CeCu2Si2 (I4/mmm, tetragonal) by BLYP -> lattice constant a 4.172 Å, lattice constant c 10.035 Å; vs experiment: a = 4.1, c = 9.94 Å (ThCr2Si2 type)
Ba2YbTaO6 (Fm-3m) by r2SCAN+D4 -> volume 14.7 Å³/atom; vs experiment: volume 14.77 Å³/atom (diffraction)
antifluorite Be2B (Fm-3m, cubic) by AM05 -> isotropic shear modulus 113 GPa, isotropic Young's modulus 271 GPa, isotropic Poisson's ratio 0.198, elastic constant C11 266 GPa, elastic constant C12 91.4 GPa, elastic constant C13 91.4 GPa; vs experiment: shear modulus 130 GPa (ceramic, contains BeO and BeB2 impurities, some porosity)
xenotime-type ScPO4 by PBE (remark: the highest polar mode's) -> TO phonon at Γ 1025 cm⁻¹
α-VIr (Cmmm, orthorhombic) by r2SCAN -> volume 13.6 Å³/atom; vs experiment: volume 13.67 Å³/atom (diffraction)
Ag2In2GeSe6 (Cc, monoclinic), structure from r2SCAN with the rVV10 vdW correction by G₀W₀@HSE06 -> calculated band gap 1.73 eV; vs experiment: optical gap 1.55 eV (single crystal, 300 K, at fixed absorption level 300 cm-1, optical transmission)
Ba2InSbSe5 (Cmc21) by HSE06+D3 -> calculated least direct gap 2.10 eV
orthorhombic I, structure from r2SCAN with the rVV10 vdW correction by CAM-B3LYP -> calculated band gap 4.24 eV; vs experiment: band gap 1.3 eV
hcp Sc by B3LYP -> spin moment of Sc 0.47 μB
benitoite (BaTiSi3O9) by rVV10 -> isotropic shear modulus 56.3 GPa, isotropic Young's modulus 145 GPa, isotropic Poisson's ratio 0.288, elastic constant C11 183 GPa, elastic constant C12 67.0 GPa, elastic constant C13 80.5 GPa
Li2Pt3B (P4332) by revPBE -> formation energy -0.57 eV/atom
CsGdHgSe3 (Cmcm, orthorhombic) by r2SCANh -> spin moment of Gd 7.02 μB